1. CdHgMgTe₃ [P3m1, no. 156]: r2SCAN meta-GGA cell volume per atom 34.8 A^3/atom
2. sinoite (disilicon dinitride oxide), -4.5% biaxial strain in the (001) plane: PET-MAD-S 1.6 (machine-learned potential) cell volume per atom 10.9 A^3/atom; vs experiment: unstrained Si2N2O (Cmc21): volume = 11.81 Å³/atom (diffraction)
3. Au (gold) [Im3̄m, no. 229]: LAK cell volume per atom 19.3 A^3/atom; vs experiment: Au (Fm-3m): volume = 16.88 Å³/atom (293 K, diffraction)
4. Al6PAs5 [Cm]: DFT (PBEsol) cell volume per atom 22.4 A^3/atom